Calculated properties

Calculations on ordered In0.5Al0.5Te (P63mc, no. 186) with hybrid DFT (HSE06) yield a formation energy of -0.47 eV/atom. With DFT (r2SCAN), we obtain for RuIr3Te8 (P-3m1, no. 164) a mass density of 9.39 g/cc, a decomposition energy ΔEd (compound minus competing phases) of 107 meV/atom, an atomisation energy per atom of 4.07 eV/atom and a N(EF) of 0.73 per eV per atom. Calculations on Ba2GdO3F (P4/nmm) with hybrid DFT (HSE06) yield a calculated direct gap Eg^dir of 4.58 eV and a calculated band-gap energy (incl. SOC) of 4.51 eV. Experimentally, MgV2O6 (C2/m) has a volume of 11.28 Å³/atom (diffraction). With r²SCAN+U, we obtain for MgV2O6 (C2/c, no. 15) an average volume per atom of 13.5 Å^3/atom. Calculations on KLiTiSiO5 (P4/nmm, no. 129) with hybrid DFT (HSE06) yield a calculated Eg of 5.05 eV. Calculations on Pt2AgAu3 (100) (Amm2, no. 38) (slab: large) with the study of adsorption in BEEF-vdW (on RPBE's structures) yield a BEEF-vdW ensemble standard deviation of the OH adsorption energy of 0.18 eV, a BEEF-vdW ensemble standard deviation of the OOH adsorption energy of 0.34 eV and a BEEF-vdW ensemble standard deviation of E_ads(OH) − E_ads(OOH) of 0.17 eV. Calculations on Y3Ni2 (C2/m) with DFT (r2SCAN) yield a bulk modulus of 61 GPa. Calculations on SiC (100) (Pbca, no. 61) (slab: large) with DFT (r2SCAN) yield a meta-GGA (r2SCAN) adsorption energy for *H of -0.71 eV. Calculations on CeSnGe (Cmcm, no. 63) with DFT (PBEsol) yield a mass density of 7.67 g/cc, a decomposition energy ΔEd (compound minus competing phases) of 56 meV/atom and a N(EF) of 1.51 per eV per atom. With DFT (r2SCAN), we obtain for CdAl3PbAs5 (P1) a decomposition energy ΔEd (compound minus competing phases) of 48 meV/atom. With r²SCAN+rVV10, we obtain for Se3S (C2, no. 5) a bulk modulus of 20 GPa. Calculations on Ba2MoO3F4 (Cc, no. 9) with DFT (r2SCAN) yield a formation energy of -3.37 eV/atom. Calculations on Gd7Cu16TaO32 (C2, no. 5) with r²SCAN+U yield a modulus of rigidity of 67 GPa and a Young's modulus of elasticity of 178 GPa. Calculations on CuZn10Ga3Al4TaV5N24 (P1, no. 1) with DFT (r2SCAN) yield a bulk modulus of 180 GPa. Calculations on TlBa2Ta3O10 (P4/mmm, no. 123) with r²SCAN+rVV10 yield a formation energy of -3.07 eV/atom. Calculations on BiHf15Zr7Ge7O60 (Cm, no. 8) with DFT (r2SCAN) yield an average volume per atom of 11.0 Å^3/atom.